Calculated properties

1T-HfS2, -1.5% biaxial strain in the (0001) plane; PBE+D3(BJ) (remark: without LO-TO splitting); highest Γ-point phonon frequency: 342 cm⁻¹ [expt.: unstrained HfS2 (P-3m1): highest zone-centre phonon = 336 cm⁻¹ (single crystal, Raman scattering)]
Hg2MgO3 [Cmc2_1]; AM05 (remark: without LO-TO splitting); highest Γ-point phonon frequency: 572 cm⁻¹
Zn2IrLi [Fm-3m]; r²SCAN (remark: without LO-TO splitting); highest Γ-point phonon frequency: 384 cm⁻¹
ZrSiO4 [F-43m], -1.5% biaxial strain in the (110) plane, other dimensions held; rigid-ion Morse (force field) (remark: without LO-TO splitting); highest Γ-point phonon frequency: 1131 cm⁻¹ [expt.: unstrained ZrSiO4 (zircon, tetragonal, I41/amd): highest zone-centre phonon = 1008 cm⁻¹ (Raman spectroscopy)]
Al2S3 [R-3c]; PET-OMat-S (machine-learned potential) (remark: without LO-TO splitting); highest Γ-point phonon frequency: 392 cm⁻¹
SnTiS4 [P2/m]; PBE+D3(BJ) (remark: without LO-TO splitting); highest Γ-point phonon frequency: 352 cm⁻¹
MgCaAsI [Pmm2], +3% biaxial strain in the (001) plane, other dimensions held; PBE+D3(BJ) (remark: without LO-TO splitting); highest Γ-point phonon frequency: 330 cm⁻¹
rock-salt BaS, +1.5% biaxial strain in the (001) plane; PBEsol (remark: without LO-TO splitting); highest Γ-point phonon frequency: 158 cm⁻¹ [expt.: unstrained BaS (Fm-3m): highest zone-centre phonon = 150 cm⁻¹ (infrared reflection TO mode)]